In3Ga3NP4As (P1), +1.5% biaxial strain in the (010) plane
functional: r2SCAN+D4
volume per atom: 21.6 Å3/atom

PoY (Fm-3m, No. 225)
functional: HSE06 hybrid DFT
volume per atom: 31.4 Å3/atom
experiment: volume 30.53 Å³/atom (diffraction)

LiO<sub>2</sub>Sb (P2<sub>1</sub>/m, No. 11)
functional: rev-vdW-DF2
incompressibility: 24 GPa

TiSnPtS6 (P-31c)
functional: optB86b-vdW
theoretical lowest direct bandgap: 0.673 eV

BaRb<sub>2</sub>Se<sub>4</sub>Si (I-42m, No. 121)
functional: MACE-MPA-0 (machine-learned potential)
ΔE<sub>f</sub>: -1.13 eV per atom

C<sub>16</sub>H<sub>30</sub>Si<sub>2</sub> (P-1, No. 2)
functional: HSE06+D3(BJ)
frequency of the lowest Γ-point optical mode (negative values denote imaginary frequencies): 42.19 cm^-1

B<sub>4</sub>C<sub>4</sub>La (P-6m2, No. 187), (0001) biaxial strain, ε = -1.2%
functional: HSE06 hybrid DFT
theoretical bandgap energy: 0.00 eV

Cu<sub>5</sub>Ir<sub>4</sub>Ni (P3m1, No. 156)
functional: MACE-MPA-0 (machine-learned potential)
ΔE<sub>f</sub>: 0.09 eV per atom

Pd<sub>2</sub>PtV<sub>3</sub> (P4/mmm, No. 123), under uniaxial strain of +2.4% in the [110] direction
functional: r2SCAN meta-GGA
volume per atom: 14.0 Å3/atom

CaH<sub>2</sub> (Fm-3m, No. 225), (001) biaxial strain, ε = +0.5%
functional: DFT (PBEsol)
energy difference ΔE with respect to the unstrained lattice: 0.131 meV per atom
mean in-plane stress (negative in compression): 0.523 GPa

orthorhombic BaSi<sub>2</sub>
functional: r2SCAN meta-GGA
volume per atom: 29.5 Å3/atom
experiment: volume 29.03 Å³/atom (diffraction)

CaGa<sub>4</sub>Mg (P6/mmm, No. 191), keeping the SrMgGa<sub>4</sub> lattice
functional: r2SCAN meta-GGA
mean NN distance: 2.804 Å
avg. NN distance at the Ca site (14 neighbors): 3.371 Å

AsO<sub>6</sub>SbSr (P312, No. 149)
functional: HSEsol
median optical transition energy: 11.87 eV

Al<sub>6</sub>CuIr<sub>2</sub>Ni (Amm2, No. 38)
functional: PET-OMat-S (machine-learned potential)
remark: without LO-TO splitting
top zone-centre optical mode: 396 cm^-1

MoS<sub>3</sub>SeW, freestanding sheet, ΔL/L<sub>0</sub> = +2% along the in-plane direction orthogonal to a shortest lattice vector, other dimensions clamped
functional: GFN1-xTB (tight binding)
directional harmonic mean hole mass ⟨1/m<sub>h</sub>*⟩⁻¹: 1.196 m_e
energy difference ΔE with respect to the unstrained lattice: 3.540 meV per atom
2D uniaxial stress σ (positive in tension): 1.809 N/m

AsBGaP (R3m, No. 160)
functional: evGW0@r2SCAN
theoretical lowest direct bandgap: 2.162 eV

Pd3Ni13 (P-6m2)
functional: DFT (PBEsol)
total magnetic moment per atom: 0.57 μB per atom

Al<sub>6</sub>NiPtTi<sub>4</sub> (Imm2, No. 44)
functional: HISS
volume per atom: 14.9 Å3/atom

ClRuTe (P-1, No. 2), P-1 ordering, 62% unlike pairs
functional: rev-vdW-DF2
volume per atom: 23.0 Å3/atom

HgS<sub>2</sub>Se<sub>2</sub>Zn<sub>3</sub> (Pmm2, No. 25)
functional: DFT-LDA
electron effective mass: 0.09 m_e

Li4ZrS4 (I-42m)
functional: DFT-LDA
ΔE<sub>f</sub>: -1.42 eV per atom

CCuNO (P2<sub>1</sub>/m, No. 11), (001) biaxial strain, ε = -1.5%
functional: rev-vdW-DF2
remark: doubtful: it relaxed to a cell whose proportions differ from the given one's by over 8%
electron effective mass: 0.98 m_e

Br<sub>4</sub>Cs<sub>2</sub>F<sub>2</sub>Mn (I4/mmm, No. 139), keeping the Cs<sub>2</sub>MnF<sub>2</sub>Cl<sub>4</sub> lattice
functional: GAM
N(E) within ~0.2 eV of E<sub>F</sub>: 0.146 states/eV per atom
DOS spin polarization near E<sub>F</sub>: 25.68 %
largest local spin magnetic moment μ<sub>spin</sub>: 3.258 Bohr magnetons

CoLiPbZr (P4<sub>2</sub>22, No. 93)
functional: r2SCAN meta-GGA
crystallographic density D<sub>x</sub>: 8.973 g/cm³
mean NN distance: 2.710 Å
a-axis length: 6.480 Å
lattice parameter c: 6.421 Å

S<sub>2</sub>SeZn<sub>3</sub> (P6<sub>3</sub>mc, No. 186), at 4 GPa
functional: DFT (PBEsol)
a-axis length: 3.783 Å
lattice parameter c: 18.69 Å
crystallographic density D<sub>x</sub>: 4.862 g/cm³
mean NN distance: 2.302 Å
minimum first-shell distance around S: 2.279 Å
longest S–neighbour distance in the first coordination sphere: 2.304 Å

Mo<sub>3</sub>N<sub>8</sub>Ta<sub>5</sub> (Amm2, No. 38)
functional: HSE06 hybrid DFT
theoretical bandgap energy: 0.00 eV

CdCl<sub>2</sub>Mg (P6<sub>3</sub>/mmc, No. 194)
functional: optB86b-vdW
ΔE<sub>f</sub>: -1.41 eV per atom

AuPd<sub>2</sub>Sn (P4/mmm, No. 123)
functional: DFT (PBEsol)
elastic stiffness coefficient c<sub>13</sub>: 154.9 GPa
elastic stiffness coefficient c<sub>33</sub>: 194.8 GPa
elastic stiffness coefficient c<sub>44</sub>: 53.23 GPa
Poisson's ratio ν<sub>H</sub> in the Hill approximation: 0.396
longitudinal wave speed c<sub>L</sub> in a polycrystal: 4.021 km/s
v<sub>t</sub> (polycrystal): 1.666 km/s

C<sub>8</sub>H<sub>14</sub>O<sub>4</sub> (P1, No. 1), (010) biaxial strain, ε = +0.5%
functional: r2SCAN+D3(BJ)
theoretical bandgap energy: 5.65 eV

MoTa<sub>7</sub> (I4/mmm, No. 139), (001) biaxial strain, ε = +1%
functional: DFT-LDA
N(E) within ~0.2 eV of E<sub>F</sub>: 1.220 states/eV per atom

Co<sub>2</sub>HfNiO<sub>6</sub> (R3, No. 146), (0001) biaxial strain, ε = +1.6%
functional: DFT (PBEsol)
remark: doubtful
theoretical bandgap energy: 0.34 eV

CuPdTa<sub>4</sub> (P4/mmm, No. 123)
functional: HSE06 hybrid DFT
remark: doubtful: it includes the strain energy of another functional's geometry
ΔE<sub>f</sub>: -0.08 eV per atom